DFT results

| crystal | space group | case | theory | calculated bandgap [eV] | observed |
|---|---|---|---|---|---|
| ZrTaNb2N4 | P-6m2, #187 | uniaxially strained by +3% along [0001] | rev-vdW-DF2 | 0.00 | - |
| ordered In0.5Ga0.5S | R3m, #160 | -2% equibiaxial strain in (0001) | DFT (LDA) | 1.14 | - |
| orthorhombic calcium dibromide | - | +2.4% equibiaxial strain in (100) | B3LYP | 6.17 | - |
| strontium titanium trioxide | Amm2, #38 | lattice parameters set to BaTiO3 values | GW (G0W0 from PBE) | 4.10 | unstrained SrTiO3 (cubic perovskite): band gap 3.25 eV (indirect) |
| ordered Si0.5Ge0.5 | P-6m2, #187 | +0.8% equibiaxial strain in (0001) | DFT-PBE | 0.38 | Si0.5Ge0.5 (alloy, amorphous): optical gap 1.43 eV (film, hydrogenated a-Si,Ge:H, about 50 at.% Ge, magnetron sputtered, Tauc plot) |
| cubic BaZrO3 | Pm-3m | -2.25% biaxial strain in the (001) plane | HSE06@PBE | 4.96 | unstrained BaZrO3 (Pm-3m): band gap 5.02 eV (powder, diffuse reflectance) |
| NiAuSn8 | C222, #21 | under biaxial strain of +2.4% in the (100) plane, other dimensions fixed | DFT-PBE | 0.00 | - |
| cuprous aluminum tetrabromide | Cmmm, #65 | - | DFT-PBEsol | 0.42 | CuAlBr4 (P-42c): optical gap 4.39 eV (powder, diffuse reflectance onset) |